Compound; Space group; Case; Theory; Volume [Å³ per atom]; expt.
trigonal AlB3N2P2; P3m1; external pressure of 1 GPa; PBE+D3(BJ); 9.6; -
Al2PAs; R3m; at 1.5 GPa; PBE; 21.7; -
hexagonal WSnSe4; P-6m2; -; PBE+D3(BJ); 22.3; -
Hf5NbC3N3; P3m1; +0.5% biaxial strain in the (0001) plane; CHGNet 0.3.0 (machine-learned potential); 12.0; -
rhombohedral CoIrNi2Si8; R-3m; +1% uniaxial deformation along [0001]; PBEsol; 13.5; -
delafossite silver aluminum oxide; R-3m; -; MACE-MPA-0 (machine-learned potential); 11.5; AgAlO2 (P63/mmc): volume 11.09 Å³/atom (diffraction)
rhombohedral Ti2CrNiO6; R3; -; PBE+U; 10.5; -
CoRu3Ni2Si3; I-4m2; -; r2SCAN; 13.7; -
tetragonal Ga2AlPAs2; I-4m2; biaxial ε∥ = +2%, (001) plane; GFN1-xTB (tight binding); 23.1; -
cubic Lu6AuCd; Pm-3; external pressure of 6 GPa; PBE; 23.6; -
hexagonal tungsten disilicide; P6_422; -; PBEsol; 13.4; WSi2 (I4/mmm): volume 13.48 Å³/atom (diffraction)
rhombohedral ordered NaCl0.5Br0.5; R-3m; biaxial ε∥ = +2%, (10-10) plane; PBE+D3(BJ); 24.4; -